Formula, Space group, experimental value, Method, Static dielectric constant κ
Sr₂La₂O₅, R-3m, -, DFT (r2SCAN), 22.8
calcium pyroantimonate (Ca₂Sb₂O₇), Fd-3m, -, hybrid DFT (HSE06), 11.8
GaAlO₃, R32, -, hybrid DFT (HSE06), 12.2
Ra₃(AsO₄)₂, P-3, -, DFT (r2SCAN), 8.1
CaTa2O6, Pnma, "CaTa2O6 (phase not stated): static permittivity 21.2 (ceramic, sintered at 1600 C)", hybrid DFT (HSE06), 40.6
Ba2HfZrO6, Fm-3m, -, DFT (r2SCAN), 44.5
calcium ferrite-type magnesium aluminate, Pnma, MgAl2O4 (Fd-3m): static permittivity 7.99 (microwave measurement), DFT (r2SCAN), 14.9
zinc silicon nitride (ZnSiN₂), Pmc2₁, -, hybrid DFT (HSE06), 9.0
Ba₃BeO₄, R-3c, -, DFT (r2SCAN), 20.1
post-titanite CaGe₂O₅, -, "CaGe2O5 (phase not stated): static permittivity 10.9 (ceramic, at 10 GHz)", hybrid DFT (HSE06), 10.1
yttrium oxytungstate (Y₂WO₆), P2₁2₁2₁, -, hybrid DFT (HSE06), 18.0
BaVO2(AsO4), P21/c, -, DFT (r2SCAN), 13.0